Within GGA-PBE, FeCo2Ni in C2/m (+3% uniaxial strain along [010]) is found to have a volume per atom of 11 Å³ per atom.
Within GGA-PBE, Na4AsI in I4/mmm is found to have a volume per atom of 32 Å³ per atom.
AlB3N4 in Imm2 was studied in PBE+D3(BJ), where its volume per atom equals 10 Å³ per atom.
Within PET-OMAD-S (machine-learned potential), PtPdTe4 in P21/c, monoclinic (+2.4% axial strain in the [001] direction) is found to have a volume per atom of 24 Å³ per atom.
Measurements on NaCl (Fm-3m) find a volume of 21.99 Å³/atom (293 K, diffraction). rocksalt NaCl in Fm-3m, cubic was studied in GGA-PBEsol, where its volume per atom equals 22 Å³ per atom.
Within GGA-PBEsol, Pb2SSe in Pmm2 is found to have a volume per atom of 27 Å³ per atom.
ordered HgS0.2Te0.8 in R3m, rhombohedral was studied in Stillinger-Weber (force field), where its volume per atom equals 32 Å³ per atom.
FeCoPtNi in Pmmm (+1.6% uniaxial strain along [001]) was studied in PET-OMat-S (machine-learned potential), where its volume per atom equals 12 Å³ per atom.
Ni6MoSi6 in P6/mmm, hexagonal (+1.2% (0001) biaxial strain) was studied in MACE-MPA-0 (machine-learned potential), where its volume per atom equals 12 Å³ per atom.
Within r²SCAN, LaY4As5 in R-3m, rhombohedral is found to have a volume per atom of 26 Å³ per atom.
WSiC2 in P63mc, hexagonal was studied in GGA-PBEsol, where its volume per atom equals 12 Å³ per atom.
Within SevenNet-l3i5+D3(BJ) (machine-learned potential), MgSc2SnO6 in Imm2 is found to have a volume per atom of 12 Å³ per atom.